* Ga<sub>2</sub>S<sub>3</sub> (Cmc2<sub>1</sub>, no. 36): r²SCAN volume 22.2 A^3/atom [experiment: Ga2S3 (Cc): volume = 21.34 Å³/atom (294 K, diffraction)]
* CaCo<sub>2</sub>SiO<sub>6</sub> (C2/m, no. 12), (10-1) facet, NSP calculation: r²SCAN+rVV10 surface energy γ 1.39 J/m2
* TiW<sub>2</sub>Tc (F-43m, no. 216): r²SCAN B<sub>0</sub> 269 GPa
* LiCa<sub>4</sub>InAs<sub>4</sub> (P2<sub>1</sub>, no. 4): r²SCAN ρ 3.85 g/cm^3, energy relative to the most stable decomposition products 9 meV per atom, atomisation energy per atom 3.57 eV per atom
* YAs (P6<sub>3</sub>/mmc, no. 194): r²SCAN ρ 5.44 g/cm^3, energy relative to the most stable decomposition products 53 meV per atom, atomisation energy per atom 5.26 eV per atom, DOS at the Fermi level 0.08 per eV per atom [experiment: YAs (Fm-3m): cohesive energy = 1043 kJ/mol, or 5.405 eV per atom (heats of formation); YAs (cubic, Fm-3m): density = 5.59 g/cm³]
* Sr3MoO6 (P21/c): HSE06 calculated bandgap 3.75 eV
* La2Bi12O14(TeO3)4TeSe2 (Fmm2), gap: own, wavelength: 248, period: 100, width: 30, height: 150: Meep, on r²SCAN+rVV10 wire grid polarizer contrast ratio at 248 nm 37.5 dB, pass-axis transmittance of the wire grid at 248 nm 43 %
* CaMgZn4N4 (P-3m1): r²SCAN B<sub>0</sub> 141 GPa
* Ti2ONF2 (P4/mmm): r²SCAN ρ 4.24 g/cm^3, atomisation energy per atom 6.07 eV per atom, DOS at the Fermi level 0.259 per eV per atom
* CsInO2 (Pbca): r²SCAN+rVV10 rigidity modulus 18 GPa, modulus of elasticity in tension 49 GPa
* LuS<sub>2</sub> (P2<sub>1</sub>/c, no. 14): r²SCAN ΔH<sub>f</sub> -1.86 eV per atom
* AsP<sub>4</sub> (Cmc2<sub>1</sub>, no. 36): HSEsol total magnetic moment per atom 0.00 μ_B/atom
* K<sub>2</sub>HfReO<sub>6</sub> (R-3m, no. 166): r²SCAN+rVV10, from the Fermi surface mean plasma energy ħω_p 1.29 eV
* CuReO<sub>4</sub> (Cmcm, no. 63), (011) facet: r²SCAN+U surface energy γ 0.23 J/m2
* BaRu2B2 (I4/mmm): r²SCAN calculated bandgap 0.00 eV
* Zr<sub>4</sub>Al<sub>5</sub>C<sub>7</sub> (P6<sub>3</sub>/mmc, no. 194): r²SCAN+rVV10 calculated bandgap 0.00 eV